First-principles data

HSE06 hybrid DFT predicts that TiCuAl₂ (P4mm) has a calculated electronic band gap of 0.00 eV.

r2SCAN meta-GGA predicts that GaPSSe₃ (P1) (biaxially strained by +1% in the (001) plane) has a calculated electronic band gap of 2.00 eV.

HSE12s gives InB3N3P (R3m) a calculated electronic band gap of 1.06 eV.

r2SCAN meta-GGA gives Cd₂SnSSe₂ (P3m1) a calculated electronic band gap of 1.09 eV.

GW (G0W0 from r2SCAN) gives TiO2 (Fd-3m) a calculated electronic band gap of 5.76 eV. As measured, TiO2 (anatase, I41/amd) has a band gap of 3.2 eV (bulk).

HSE06@PBE predicts that MgCd₂S₃ (P3m1) (biaxially strained by +1.2% in the (0001) plane) has a calculated electronic band gap of 2.53 eV.

HSE06 hybrid DFT predicts that MgZnIn (F-43m) has a calculated electronic band gap of 0.00 eV.

HSE06 hybrid DFT gives Ba₃In₂O₆ (I4/mmm) (biaxially strained by +2% in the (110) plane) a calculated electronic band gap of 2.03 eV. Experimentally, unstrained Ba3In2O6 (tetragonal, I4/mmm) has a band gap of 2.8 eV (powder).

r2SCAN0 gives SrBePH (P3m1) a calculated electronic band gap of 2.97 eV.

HSE06+D3(BJ) predicts that TiPt₂S₃Se₃ (Cm) has a calculated electronic band gap of 1.13 eV.

DFT (PBEsol) predicts that ZrTi4C5 (I4/m) has a calculated electronic band gap of 0.00 eV.

HSE06+D3(BJ) gives ScBiAs₂Se₄Te₂ (Cm) a calculated electronic band gap of 1.00 eV.

TASK predicts that BaSe₂ (barium diselenide) (I4/mcm) (lattice fixed to that of CaSe₂) has a calculated electronic band gap of 1.68 eV.

r2SCAN meta-GGA gives cubic perovskite BaMoO₃ (Pm3̄m) (uniaxial [111] strain of -1%) a calculated electronic band gap of 0.00 eV.

DFT-LDA predicts that Cs3AgBr4 (Pm-3m) has a calculated electronic band gap of 1.22 eV.

DFT-LDA gives AlLaNi2As2 (P-3m1) a calculated electronic band gap of 0.00 eV.

WC gives NaLaTe2 (R-3m) a calculated electronic band gap of 1.46 eV.

SCAN+rVV10 predicts that La3AlC (Pm-3m) has a calculated electronic band gap of 0.00 eV.

HSE06 hybrid DFT gives Nb₄V₂CN₅ (P3m1) a calculated electronic band gap of 0.00 eV.

HSE06 hybrid DFT gives LaPdSi (P6̄m2) (uniaxial [11̄00] strain of +2.4%) a calculated electronic band gap of 0.00 eV.

r2SCAN+SOC gives BaPt2Zn2 (I4/mmm) a calculated electronic band gap of 0.00 eV.

DD-PBE0 gives zinc-blende gallium nitride (F4̄3m) (+3% strain along the [111] axis, no transverse cell relaxation) a calculated electronic band gap of 2.66 eV. In the lab, unstrained GaN (sphalerite, F-43m) shows a band gap of 3.27 eV.

DD-r2SCANH predicts that HfSn₃O₈ (P4̄m2) (uniaxial [001] strain of -1%) has a calculated electronic band gap of 5.28 eV.

r2SCAN meta-GGA gives Si₂CGe (P6₃mc) (biaxially strained by -0.75% in the (0001) plane) a calculated electronic band gap of 0.00 eV.